monoclinic Tl2CuAsO4 (P21)
functional: r²SCAN
E_form: -1.06 eV per atom

orthorhombic Rb2CuTaTe4 (Fddd)
functional: r²SCAN
shear modulus G: 6 GPa
E-modulus: 16 GPa

rhombohedral LiGdTe2 (R-3m)
functional: HSE
calculated energy band gap: 1.60 eV

Ag2InGaTe4 (I-4)
functional: r²SCAN
bulk modulus K: 44 GPa

tetragonal ordered AlSb0.5As0.5 (I-42d)
functional: HSE
calculated smallest valence-to-conduction band separation at the same k-point: 1.83 eV
calculated band gap with SOC: 1.68 eV

monoclinic CaY2Te4 (111) surface (P2/m)
functional: r²SCAN
surface energy γ: 0.35 J m-2

Ca3Au (Pnma)
functional: r²SCAN, from the Fermi surface
direction-averaged plasma frequency: 2.87 eV

orthorhombic TlPbPS4 (Pnma)
functional: r²SCAN+rVV10
cell volume per atom: 25.0 A^3/atom
experimental value: volume = 25.05 Å³/atom (293 K, diffraction)